First-principles data

r2SCAN meta-GGA predicts that a Bi-for-Ge substitution (BiGe) in tetragonal ThFe2Ge2 in I4/mmm, tetragonal (substituted fraction x = 1/10) has a substitutional energy of 2.0 eV. SevenNet-0 (machine-learned potential) gives hexagonal W3CoNiAl3 in P-62c, hexagonal an E_form of -0.1 eV atom⁻¹. LAK predicts that monoclinic Rb2TeBr2Cl2I2 in C2/m, monoclinic (remark: doubtful: it includes the strain energy of another functional's geometry) has an E_form of -1.3 eV atom⁻¹. HSE06 hybrid DFT gives the (100) orthorhombic V5Cr surface in Cmmm, orthorhombic (film 4.1 angstroms in thickness) an E_vac − E_F of 4.5 eV. optPBE-vdW gives full-Heusler Co2FeSi a N(E) within ~0.4 eV of E_F of 1.155 states/eV per atom, a DOS spin polarization near E_F of -67.37 % and a maximum local spin moment of 2.746 μB. When it is measured, the ordered moment is 2.6 μB (L2_1 full Heusler, for Fe, 300 K, XMCD at L2). HSE06 hybrid DFT predicts that the (110) surface of IrNi3 in P4/mmm (5.5 Å film) (remark: doubtful: the cells may be in different spin or electronic states, so their differences needn't come from the stated change) has an E_vac − E_F of 4.5 eV. r2SCAN meta-GGA predicts that tetragonal AlFeNi2C in P4/mmm, tetragonal (remark: doubtful) has an average volume per atom of 11 Å³/atom. r2SCAN meta-GGA gives a Mn-for-Cu substitution (MnCu) in hexagonal TiCu2Al in P63/mmc, hexagonal (substituted fraction x = 1/16) a substitutional energy of 0.7 eV. DFT-LDA predicts that the (001) tetragonal Ba2CoN2 surface in I4/mmm, tetragonal (film 19.0 angstroms in thickness) has a N(E) within ~0.2 eV of E_F of 0.595 states/eV per atom, a DOS spin polarization near E_F of 81.96 %, a maximum local spin moment of 0.706 μB, a magnetocrystalline anisotropy energy (positive for an easy axis) of -0.009 meV atom⁻¹, a magnetocrystalline anisotropy energy per unit film area (positive for an easy axis) of -0.130 mJ/m² and a μ_orb of the most magnetic element of -0.003 μB. HSE06 hybrid DFT gives the (100) tetragonal Ti2RhSi2 surface in P4/mbm, tetragonal (film 12.2 angstroms in thickness) (remark: doubtful: it includes the strain energy of another functional's geometry) a specific surface energy of 2.5 J/m². DFT (PBEsol) predicts that triclinic CoNi3Pt4 in P1, triclinic has a mean Co–neighbor distance (12 nearest neighbors) of 2.622 Å. HSE06 hybrid DFT gives a Ta-for-Ti substitution (TaTi) in MAX-phase Ti2GaC (substituted fraction x = 1/16) a N(E) within ~0.4 eV of E_F of 0.262 states/eV per atom.